Calculated properties

Formula & Symmetry & Case & Method & Remark & Result & experiment \\
\hline
Zr$_{4}$ZnGaC$_{2}$ & P$\bar{6}$m2, no. 187 & (11$\bar{2}$0) facet, 8.2 Å thick & DFT-LDA & - & electronic density of states near the Fermi level (within about 0.2 eV) 0.654 states/eV per atom & - \\
LiMgPdSn & F$\bar{4}$3m, no. 216 & - & r2SCAN meta-GGA & - & formation energy -0.61 eV per atom & - \\
Sr$_{6}$S$_{5}$Se & C2/m, no. 12 & (0 1 0) facet, 12.7 Å thick & v2-sregTM & - & IP 4.19 eV & - \\
Y$_{2}$MnSe$_{4}$ & Fd$\bar{3}$m, no. 227 & neutral V$_{Se}$, periodic cell with 28 atoms & PBEsol+DMFT & - & largest paramagnetic-state d-shell local moment at long times 4.841 Bohr magnetons; instantaneous d-shell moment (maximum over sites) 4.858 Bohr magnetons & - \\
PbGe$_{2}$Br$_{6}$ & C2/m, no. 12 & sheet, 2-layer-thick film & mBEEF & - & IP 7.07 eV & - \\
ZrTi2AgN & P4/mmm, no. 123 & - & PET-MAD-S 1.6 (machine-learned potential) & - & G$_{VRH}$ 60.84 GPa; VRH Young's modulus 161.6 GPa; second-order elastic constant C$_{11}$ 247.3 GPa; second-order elastic constant C$_{12}$ 147.9 GPa; second-order elastic constant C$_{13}$ 86.54 GPa; second-order elastic constant C$_{33}$ 273.5 GPa & - \\
Pd3Se & P1 & neutral Pd vacancy (9-fold site), 32-atom cell & mBEEF & - & electronic density of states near the Fermi level (within about 0.4 eV) 0.479 states/eV per atom & - \\
Cs5Nb2S4Cl9 & Immm & - & HSE06 hybrid DFT & - & theoretical largest eigenvalue gap in the neighborhood of the Fermi level 2.879 eV; theoretical HOMO-LUMO energy gap ΔE$_{HL}$ 2.879 eV & - \\
Rb$_{2}$TiBrI$_{5}$ & I4mm, no. 107 & neutral I$_{Br}$, 36-site supercell, all Δμ = 0 relative to the elemental phases & DFT-LDA & doubtful: it includes the strain energy of another functional's geometry & defect formation energy 0.41 eV & - \\
CdZn$_{3}$Se$_{4}$ & P$\bar{4}$m2, no. 115 & S$_{Se}$ (next to 4 Zn), substituted fraction x = 1/16 & evGW0@PBEsol & - & theoretical largest eigenvalue gap in the neighborhood of the Fermi level 1.870 eV; theoretical HOMO-LUMO energy gap ΔE$_{HL}$ 1.870 eV & CdZn3Se4 (alloy, F-43m): band gap 2.46 eV (film, 15 K, photoluminescence) \\
Al$_{4}$AsP$_{3}$ & Pm$\bar{3}$m, no. 221 & - & rSCAN & - & formation energy -0.36 eV per atom & - \\
Li$_{5}$NBr$_{2}$ & Immm, no. 71 & (0 1 0) facet, 9.0 Å thick & GGA-PBEsol & - & conduction band minimum below the vacuum level 1.78 eV & - \\
Ga$_{2}$SeTe$_{2}$ & Cc, no. 9 & - & HSE06 hybrid DFT & - & cell length a 12.50 angstrom; lattice constant b 7.111 angstrom; lattice parameter c 7.981 angstrom; mass per unit volume 5.158 g/cm^3; average nearest-neighbor distance 2.475 angstrom; β (conventional cell) 120.7 degrees & - \\
ZrAuCu & P$\bar{6}$m2, no. 187 & - & DFT-LDA & - & electronic density of states near the Fermi level (within about 0.4 eV) 0.630 states/eV per atom & - \\
TeP$_{2}$O$_{6}$F$_{2}$ & P$\bar{3}$, no. 147 & - & r2SCAN+rVV10 & - & theoretical minimum direct band gap 4.290 eV & - \\
Ca$_{3}$PClIBr & Pmmm, no. 47 & - & r2SCANh & - & V/N 29.8 Å^3/atom & - \\
Cu3Au-type PtCu$_{3}$ & - & neutral O$_{i}$, supercell size: 32 atoms, chemical potential limit: Cu-rich & optB88-vdW & doubtful: it includes the strain energy of another functional's geometry & defect formation energy 0.09 eV & - \\
AuSb & Fm$\bar{3}$m, no. 225 & (1 1 0) facet, 6.0 Å thick & HSE12s & doubtful: it includes the strain energy of another functional's geometry & γ$_{surf}$ 0.52 J m-2 & - \\
ScRuIn & P$\bar{6}$2m, no. 189 & (10$\bar{1}$0) facet, 4.4 Å thick & GGA-PBEsol & - & electronic density of states near the Fermi level (within about 0.2 eV) 0.681 states/eV per atom & - \\
Cu3Au-type VIr$_{3}$ & - & Nb$_{V}$, substituted fraction x = 1/8 & r2SCAN+SOC & - & ΔE$_{sub}$ -0.39 eV & - \\
Bi$_{2}$Te$_{3}$ (bismuth telluride) & Pnma, no. 62 & - & TM & - & theoretical minimum direct band gap 0.691 eV & Bi2Te3 (R-3m): smallest direct gap 0.18 eV \\
BiIrTi6 & #200 & Co atom occupying an Ir lattice site (Co_Ir), site fraction 1/4 & PET-OMat-S (machine-learned potential) & - & ΔE$_{sub}$ 1.91 eV & - \\
Na$_{6}$WP$_{4}$ & P6$_{3}$mc, no. 186 & As$_{P}$ (7-fold site), substituted fraction x = 1/16 & r2SCAN meta-GGA & - & cell length a 9.122 angstrom; lattice parameter c 7.167 angstrom; mean separation between the doped site and its nearest neighbour (NN) 2.400 angstrom; volume change per atom 0.472 % & - \\
Pb$_{7}$STe$_{6}$ & P$\bar{1}$, no. 2 & - & GGA-PBEsol & - & theoretical largest eigenvalue gap in the neighborhood of the Fermi level 0.524 eV; theoretical HOMO-LUMO energy gap ΔE$_{HL}$ 0.524 eV & - \\
Y$_{2}$ZnAl & Fm$\bar{3}$m, no. 225 & - & r2SCAN meta-GGA & - & cell length a 7.183 angstrom; mass per unit volume 4.841 g/cm^3; average nearest-neighbor distance 3.110 angstrom; minimum nearest-neighbour distance 3.110 angstrom & - \\
WFe$_{4}$Zn & F$\bar{4}$3m, no. 216 & neutral Fe$_{Zn}$, 24-site supercell, all Δμ = 0 relative to the elemental phases & r2SCAN+rVV10 & - & defect formation energy -0.16 eV & - \\
InAlTe$_{3}$ & P2$_{1}$/c, no. 14 & (0 1 0) facet, 16.2 Å thick & r2SCAN meta-GGA & - & γ$_{surf}$ 0.18 J m-2 & - \\
La2PdN2 & I4/mmm & - & PET-OMat-S (machine-learned potential) & - & bulk modulus B 100 GPa & - \\
BaInCrF$_{6}$ & P3m1, no. 156 & neutral In$_{i}$, periodic cell with 54 atoms & DD-r2SCANH & - & theoretical largest eigenvalue gap in the neighborhood of the Fermi level 3.925 eV; theoretical HOMO-LUMO energy gap ΔE$_{HL}$ 3.925 eV; net spin magnetization integrated over the cell 19 Bohr magnetons; largest local magnetic moment (spin contribution) 3.680 Bohr magnetons & - \\
NaCl (sodium chloride) & Immm, no. 71 & S$_{Cl}$, (110)-oriented, in-plane biaxial strain of +0.75%, 1 of 16 sites doped & PET-OMat-S (machine-learned potential) & - & ΔE$_{sub}$ 3.37 eV & - \\
CuPd$_{6}$AuSn$_{4}$ & P$\bar{3}$m1, no. 164 & (10$\bar{1}$0) facet, 11.7 Å thick & r2SCAN meta-GGA & - & average nearest-neighbor distance 2.659 angstrom; film thickness t from the outermost nuclear positions 10.77 angstrom; minimum nearest-neighbour distance 2.549 angstrom & - \\
PtPd$_{9}$Sn$_{2}$ & P4/mmm, no. 123 & In$_{Sn}$, substituted fraction x = 1/4 & r2SCAN meta-GGA & - & ΔE$_{sub}$ -0.06 eV & - \\